## Cs2ScTaTe6 (Fm-3m, #225)
r2SCAN meta-GGA results
shear modulus of elasticity: 18 GPa
Young's modulus E: 47 GPa

## delafossite AgCrO2
r²SCAN+U+rVV10 results
ΔE_f: -1.65 eV atom⁻¹

## LaCu3Fe4O12 (C2/m, #12)
HSE06 hybrid DFT results
ΔE_f: -1.44 eV atom⁻¹

## MnTaO4 (P-1)
r²SCAN+U results
mass per unit volume: 7.51 g/cm3
energy above the lowest-energy combination of other phases: -10 meV per atom

## ZrIn3 (I4/mmm, #139)
r2SCAN meta-GGA results
mass per unit volume: 8.12 g/cm3
energy above the lowest-energy combination of other phases: -12 meV per atom
E_coh: 3.55 eV atom⁻¹
N(E_F): 0.28 per eV per atom

## Li2LuScTe4 (P-3m1, #164)
r²SCAN+rVV10 results
net spin moment: 0.00 Bohr magnetons per atom

## URuGa5 (P4/mmm, #123)
r2SCAN meta-GGA results
mass per unit volume: 9.03 g/cm3
energy above the lowest-energy combination of other phases: -3 meV per atom
E_coh: 4.14 eV atom⁻¹
N(E_F): 0.54 per eV per atom

## CsCuCrSe3 (Cmcm)
DFT (PBE) results
ΔE_f: -0.60 eV atom⁻¹

## ZnAl2SiP4 (I-4)
r2SCAN meta-GGA results
cell volume per atom: 19.7 Å3/atom

## PON (Cc, #9)
HSE06 hybrid DFT results
calculated smallest direct gap: 6.99 eV

## Sr2CaBe3Ge3 (P-6m2, #187)
r2SCAN meta-GGA results
cell volume per atom: 21.2 Å3/atom

## Ti2SbN (P63/mmc, #194)
r2SCAN meta-GGA results
ΔE_f: -1.15 eV atom⁻¹

## orthorhombic SnS (Pnma, #62), orbitals: S Sn
r²SCAN+rVV10 results
S p-projected share of the lowest unoccupied states of the isolated monolayer: 7 %
relative Sn-s weight at the conduction band edge of the isolated layer: 0.0 %
Sn p-projected share of the lowest unoccupied states of the isolated monolayer: 74 %

## MnNb3N3 (Pm-3m, #221)
r2SCAN meta-GGA results
cell volume per atom: 11.7 Å3/atom

## RbKFeCl5 (Pmmm, #47)
r²SCAN+U results
ΔE_f: -1.67 eV atom⁻¹

## Tl2CdGeTe4 (I-42m)
HSE06 hybrid DFT results
cell volume per atom: 32.9 Å3/atom
observed: volume = 31.08 Å³/atom (175 K, diffraction)

## hexagonal CsMgCl3 (P63/mmc)
r²SCAN0 results
calculated energy gap: 7.88 eV
observed: band gap = 8.5 eV

## SrLu2O(BO3)2 (Amm2, #38)
r2SCAN meta-GGA results
mass per unit volume: 6.14 g/cm3
energy above the lowest-energy combination of other phases: 205 meV per atom
E_coh: 6.69 eV atom⁻¹

## K2TlCl3 (Cmmm, #65), metal: K
r²SCAN+rVV10 results
cathodic limit vs. K: 2.15 V
specific capacity for the first step of reduction by potassium: 69 mAh/g
V_ox vs. K: 3.63 V
gravimetric capacity from potassium released in the initial oxidation step: 55 mAh/g

## NaCaBi (P63/mmc, #194)
r²SCAN+rVV10 results
cell volume per atom: 29.4 Å3/atom

## Sr2BN2H (Cmcm, #63)
r²SCANh results
calculated energy gap: 3.22 eV

## chalcopyrite-type NaPN2
DFT (PBE) results
cell volume per atom: 11.1 Å3/atom
observed: volume = 10.78 Å³/atom (diffraction)

## KMn3O6 (P2/m, #10)
r²SCAN+U results
cell volume per atom: 13.1 Å3/atom

## ordered Hg0.2Cd0.8O (I4/m, #87)
r2SCAN meta-GGA results
net spin moment: 0.00 Bohr magnetons per atom